Task: estimate the PBEsol result for HfSiSe in P4/nmm.
Answer: computed gap between filled and empty levels 0.000 eV

Task: estimate the PBEsol result for the (100) surface of monoclinic CoGe (thickness t = 11.4 Å).
Answer: density of states within about 0.2 eV of the Fermi level 0.750 states/eV per atom

Q: What does PBEsol give for Nb4Si3C in Pm-3m, #221?
A: The density of states within about 0.4 eV of the Fermi level is 0.590 states/eV per atom.

Task: estimate the SevenNet-l3i5 (machine-learned potential) result for CdGeN2 in R3m, #160.
Answer: elastic constant C44 43.82 GPa, Poisson's ratio (Hill average) 0.340, longitudinal speed of sound in a polycrystal 5.445 km/s, transverse speed of sound in a polycrystal 2.684 km/s and elastic Debye temperature 372.5 K

Q: What does LDA give for LiCa2Mg2B3N6 in Fmmm, #69 (remark: doubtful: it includes the strain energy of another functional's geometry)?
A: The energy of mixing from LiCa4B3N6 and LiMg4B3N6 in the Im-3m structure is -20.13 meV/atom.

Task: estimate the PET-MAD-S 1.6+D3(BJ) (machine-learned potential) result for a sheet of Sn2SSe3 in Pc (2 layers).
Answer: cleavage energy 0.32 J/m²

Task: estimate the PET-MAD-S 1.6 (machine-learned potential) result for sulfur on the arsenic site in ZnSiAsBi in R3m, #160 (sublattice concentration 1/7).
Answer: substitution energy -0.40 eV

Q: What does PET-OMAD-S (machine-learned potential) give for the (110) surface of ScB2N3 in C2/m (7.6 Å film)?
A: The surface energy is 1.58 J/m².

Q: What does PBEsol give for the (110) surface of rocksalt LaSe (thickness t = 17.0 Å)?
A: The density of states within about 0.2 eV of the Fermi level is 0.690 states/eV per atom.

Task: estimate the PBE result for Zn2TeS in P-4m2.
Answer: volume 24.6 Å³ per atom

Q: What does PBEsol give for a neutral vacancy on the aluminum sublattice in YAl2Ge2 in P-3m1, #164 (30 atoms per supercell)?
A: The density of states within about 0.4 eV of the Fermi level is 0.250 states/eV per atom.

Task: estimate the PBE result for oxygen on the nitrogen site (next to 5 Nb and 1 Ti) in TiNb2CN2 in I4mm, #107 (O doping level: 25%).
Answer: lattice constant a 3.118 Å, lattice constant c 13.19 Å, mean distance from the doped site to its 6 nearest neighbours 2.256 Å and change in volume per atom 0.665 %

Q: What does PBEsol give for GdCoNi4 in Cmmm, #65?
A: The density of states within about 0.4 eV of the Fermi level is 1.172 states/eV per atom, the spin polarisation near the Fermi level is -43.72 %, the largest spin moment on one atom is 6.718 μB and the energy of mixing from GdCo5 and GdNi5 in the P6/mmm structure is 11.83 meV/atom.

Q: What does r2SCAN give for In2Ga3AlAs6 in Cm, #8?
A: The volume is 24.5 Å³ per atom.

Q: What does PBEsol give for RhCo2 in Immm, #71?
A: The lowest optical phonon at the zone centre (negative if imaginary) is 169.6 cm⁻¹.

Q: What does PBE+D3(BJ) give for SnGeSi8C10 in P1, #1 (remark: doubtful)?
A: The hole mass (harmonic mean over directions) is 0.529 m_e.

In experiments on GeS0.5Se0.5 (alloy, Pnma), the ionisation energy is 5.6 eV (XPS).
Q: What does PBE give for a sheet of ordered GeS0.5Se0.5 in Pmc21, #26 (3 monolayers) (remark: doubtful)?
A: The ionization potential is 4.43 eV.

Q: What does LDA (VWN) give for the (10-11) surface of LaAu2 in P6/mmm, #191 (thickness t = 10.8 Å)?
A: The density of states within about 0.2 eV of the Fermi level is 0.786 states/eV per atom.

Measurements on Al2O3 (phase not stated) find an electron affinity of 1.92 eV.
Task: estimate the WC result for the (0001) surface of alpha-Al2O3 in R-3c (6.5 Å film).
Answer: electron affinity 1.96 eV

Task: estimate the rev-vdW-DF2 result for a sheet of BP in P63/mmc, #194 (3 monolayers).
Answer: cleavage energy 0.39 J/m²

Task: estimate the r2SCAN result for HfSnGe2O8 in Cmm2, #35.
Answer: lattice constant a 6.488 Å, lattice constant b 6.528 Å and lattice constant c 6.113 Å

Q: What does mBJ give for Y6Sc4InGaN12 in C2/m?
A: The hole mass (harmonic mean over directions) is 0.531 m_e.

Task: estimate the rev-vdW-DF2 result for In2GaSeS3 in P3m1, #156.
Answer: volume 25.2 Å³ per atom

Task: estimate the optB88-vdW result for a sheet of HfSSe in P21/m, #11 (2 monolayers).
Answer: computed band gap 0.85 eV